First-principles data

At the PBE+D3(BJ) level, NaBH₈O₇ in No. 2 (+2% biaxial strain in the (001) plane, other dimensions held) shows an energy relative to the unstrained cell of 0.750 meV/atom and a mean in-plane stress, positive in tension of 1.354 GPa. According to PET-OMat-S (machine-learned potential), stannite Cu₂HgSnSe₄ has a volume of 25.5 Å³ per atom. In experiments on it, the volume is 24.25 Å³/atom (diffraction). According to GGA-PBEsol, Sr₂InTaO₆ in No. 12 (+3% biaxial strain in the (100) plane) has a volume of 13.9 Å³ per atom. As measured, unstrained Sr2InTaO6 (C2/m) has a volume of 13.61 Å³/atom (diffraction). According to GGA-PBE, Fe₃Co₄Pd₅ in No. 47 has a density of 9.797 g/cm³, a mean distance to the nearest neighbour of 2.607 Å, a lattice constant a of 3.740 Å, a lattice constant b of 3.782 Å, a lattice constant c of 11.21 Å and a mean distance from the Pd site to its 12 nearest neighbours of 2.665 Å. According to LDA, TiO2-II in Pbcn has a volume of 9.9 Å³ per atom. In experiments on TiO2 (P42/mnm), the volume is 10.41 Å³/atom (diffraction). At the PBE+D3(BJ) level, ordered In₀.₅Ga₀.₅Te in No. 160 (remark: without LO-TO splitting) shows a top optical phonon of 241 cm⁻¹. At the GGA-PBEsol level, SrZn2P2 in P-3m1 shows a hole mass (harmonic mean over directions) of 0.208 m_e. According to rigid-ion Morse (force field), ordered Mg₀.₅Zn₀.₅O in No. 123 (remark: without LO-TO splitting) has a top optical phonon of 661 cm⁻¹. At the r²SCAN level, TiTa₅C₆ in No. 164 shows a volume of 11.0 Å³ per atom. At the GGA-PBEsol level, SnPbZrHfO₆ in No. 44 shows a hole mass (harmonic mean over directions) of 0.594 m_e. At the bond-order (force field) level, zinc-blende CdSe in F-43m (+2% biaxial strain in the (001) plane) shows an energy relative to the unstrained cell of 4.327 meV/atom and a mean in-plane stress, positive in tension of 1.240 GPa. At the GGA-PBE level, La₂NiZnS₆ in No. 148 (at 4 GPa) shows a volume of 19.1 Å³ per atom.